First-principles data

* RbOsO4 [I4_1/amd]: r²SCAN calculated smallest direct gap 0.64 eV
* Sr5Bi6NiO12Cl6 [Amm2]: HSE calculated smallest direct gap 3.46 eV
* MnHfO3 [R3c]: r2SCAN+U calculated smallest direct gap 3.71 eV
* Ca3MoO5 [P3]: r²SCAN calculated smallest direct gap 0.58 eV
* ZrO2 [P21/m]: r²SCAN calculated smallest direct gap 4.79 eV; vs expt.: ZrO2 (monoclinic, P21/c): smallest direct gap 5.3 eV (electron energy loss spectroscopy)
* Y4InN5 [I4/m]: HSE calculated smallest direct gap 2.36 eV
* RbScS2 [R-3m]: HSE calculated smallest direct gap 3.69 eV
* Ni2N3O3F7 [P1]: HSE calculated smallest direct gap 2.51 eV
* Y2Ni2O5 [Pnma]: r2SCAN+U calculated smallest direct gap 3.48 eV
* VO2 [F-43m]: r2SCAN+U calculated smallest direct gap 0.22 eV
* Gd2S3-type Y2O3 [Pnma]: r2SCANh calculated smallest direct gap 4.13 eV, calculated SOC-corrected band gap 4.12 eV, calculated density 5.89 g/cc, signed distance to the hull of all other phases (positive above) 104 meV/atom; vs expt.: Y2O3 (Ia-3): band gap 5.7 eV, band gap 5.6 eV (approximate); Y2O3 (bcc, Ia-3): density 5.03 g/cm³
* SiCN2 [Pmn2_1]: HSE calculated smallest direct gap 3.63 eV
* Ca2Sn [Pnma]: HSE calculated smallest direct gap 0.39 eV; vs expt.: band gap 0.9 eV (298 K)
* Li2GeO3 [Cmc2_1]: r2SCANh calculated smallest direct gap 5.57 eV, calculated density 3.55 g/cc; vs expt.: optical gap 6.0 eV, density 3.53 g/cm³ (294 K)
* Be2SnF8 [Pbam]: HSE calculated smallest direct gap 7.65 eV
* Re3HSe4 [Cmcm]: HSE calculated smallest direct gap 2.03 eV, calculated SOC-corrected band gap 1.55 eV